DFT results

formula, space group, case, theory, remark, result, measured
Nb2CN, "P4/mmm, No. 123", "+2.25% shear, axes [110] and [001]", DFT (PBEsol), -, average nearest-neighbour interatomic distance 2.206 Å; minimum distance from N to its nearest neighbors 2.206 Å; largest N–ligand distance in the first coordination shell 2.207 Å, -
MgCdNF, "P3m1, No. 156", pressurized to 6 GPa, DFT (PBEsol), -, V/N 14.3 Å³ per atom, -
Li2TaNbO6, "R3, No. 146", (0001) in-plane biaxial strain of -1%, HSE06@PBE, -, calculated energy band gap 5.49 eV, -
tetragonal tungsten disilicide, "I4/mmm, No. 139", -, DFT (PBE), -, mean density of states in a window of roughly ±0.2 eV centred on E_F 0.090 states/eV per atom, -
HfTi3C4, P-43m, -, DFT (PBE), -, theoretical density 5.524 g/cm^3; average nearest-neighbour interatomic distance 2.070 Å; length of lattice vector a 4.810 Å; Ti-site bond length averaged over the 4 nearest neighbours 2.056 Å, -
WMoGe2Si2, "Cm, No. 8", -, revTPSS, -, mean density of states in a window of roughly ±0.4 eV centred on E_F 0.192 states/eV per atom, -
SrMgS2, "P4/mmm, No. 123", -, r2SCAN meta-GGA, -, calculated energy band gap 2.25 eV, -
rock-salt lanthanum monotelluride, "Fm-3m, No. 225", -, DFT (PBEsol), -, compression modulus 62 GPa, bulk modulus = 60.6 GPa
PdNi7Si4, "P-3m1, No. 164", pressurized to 5 GPa, DFT (PBE), -, V/N 11.2 Å³ per atom, -
Sc2SeTe2, Cm, -, DFT-LDA, doubtful, mean density of states in a window of roughly ±0.2 eV centred on E_F 0.242 states/eV per atom, -
hexagonal gallium nitride, -, (10-10) in-plane biaxial strain of +2.4%, Tersoff (force field), -, V/N 11.7 Å³ per atom, unstrained GaN (P63mc): volume = 11.52 Å³/atom (diffraction)
CaMn2O4, "C2/c, No. 15", -, DFT (PBE), -, total magnetic moment per atom 0.00 Bohr magnetons per atom, -
zinc-blende indium phosphide, "F-43m, No. 216", "uniaxial [110] strain of -2.25%, laterally clamped", GW (G0W0@LDA), -, calculated energy band gap 1.26 eV, unstrained InP (F-43m): band gap = 1.35 eV (300 K)
PAsO4, "Pnma, No. 62", (100) in-plane biaxial strain of -3%, rev-vdW-DF2, -, V/N 12.2 Å³ per atom, unstrained PAsO4 (Pnma): volume = 12.71 Å³/atom (diffraction)
chalcopyrite MgSiN2, I-42d, -1.2% biaxial strain in the (001) plane, DFT (PBEsol), -, calculated energy band gap 3.32 eV, "unstrained MgSiN2 (wurtzite-type superstructure, orthorhombic, Pna21): band gap = 5.6 eV (powder, X-ray absorption and emission spectroscopy)"
GaAl2P3, "P3m1, No. 156", -, GW (G0W0@PBE), -, "calculated direct gap E_g,dir 2.992 eV", -
FeGaO2Cl2, -, "isolated sheet, in the unit cell of FeAlO2Cl2", DFT (PBEsol), -, total magnetic moment per atom 0.66 Bohr magnetons per atom, -
sodium molybdate, "Fd-3m, No. 227", -, PBEsol+U, -, m_h* (harmonic average over directions) 6.375 mₑ, -
theta-tantalum nitride, -, -, CHGNet 0.3.0 (machine-learned potential), without LO-TO splitting, highest Γ-point phonon frequency 536 cm⁻¹, -
SrLaGaO4, I4mm, on the lattice of SrLaAlO4, MACE-MPA-0 (machine-learned potential), without LO-TO splitting, highest Γ-point phonon frequency 691 cm⁻¹, "unstrained SrLaGaO4 (alloy, I4/mmm): highest zone-centre phonon = 663.2 cm⁻¹ (300 K, infrared reflectance fit)"
K4ZnBiAs, R3m, -, PET-OMAD-S (machine-learned potential), -, compression modulus 13 GPa, -
beta-HgS, F-43m, -, PET-OMat-S (machine-learned potential), -, V/N 27.0 Å³ per atom, volume = 25.05 Å³/atom (diffraction)
TiTaRu2, "P4/mmm, No. 123", +1% uniaxial strain parallel to [001], DFT (PBE), -, mean density of states in a window of roughly ±0.2 eV centred on E_F 0.777 states/eV per atom; average Fermi velocity 3.331 10⁵ m/s; strain energy E_s 0.254 meV atom⁻¹; uniaxial stress (tension positive) 0.870 GPa, -
LiGaAsCl, I212121, -, MACE-MPA-0 (machine-learned potential), -, V/N 23.3 Å³ per atom, -
ordered Hf0.5Zr0.5O2, "Pc, No. 7", "+1% equibiaxial strain in (010), other strain components zero", r2SCAN meta-GGA, -, static ε_r 19.8, "Hf0.5Zr0.5O2 (alloy, mixed orthorhombic/tetragonal): static permittivity = 61 (298 K, 10 nm ALD film, oxygen-deficient (0.1 s ozone dose), 1 kHz, zero bias, small-signal capacitance)"
Cu3Au-type Pt3Sn, -, (110) in-plane biaxial strain of -0.75%, PET-OMAD-S (machine-learned potential), -, lowest ω_opt(Γ) (< 0 if imaginary) 87.80 cm⁻¹, -
Zr5Al2C3, R-3m, -, DFT (PBEsol), -, c33 250.3 GPa; c44 99.72 GPa, -
Co5Cu3, "P-6m2, No. 187", (0001) in-plane biaxial strain of +1.2%, SevenNet-l3i5 (machine-learned potential), -, strain energy E_s 3.334 meV atom⁻¹; average in-plane stress (tensile positive) 3.926 GPa, -
FeNiB2, "P21/m, No. 11", +1.6% uniaxial strain parallel to [001], PET-OMat-S (machine-learned potential), -, V/N 8.0 Å³ per atom, -
Ti2TaNbAl12, "Pmmm, No. 47", "uniaxial [100] strain of +2%, laterally clamped", DFT (PBEsol), -, mean density of states in a window of roughly ±0.4 eV centred on E_F 0.321 states/eV per atom; strain energy E_s 4.292 meV atom⁻¹; uniaxial stress (tension positive) 4.434 GPa, -
TaVN2, "P4/mmm, No. 123", -, DFT-LDA, -, total magnetic moment per atom 0.09 Bohr magnetons per atom, -
ThCr2Si2-type BaPd2As2, -, -, DFT (PBE), -, V/N 21.8 Å³ per atom, -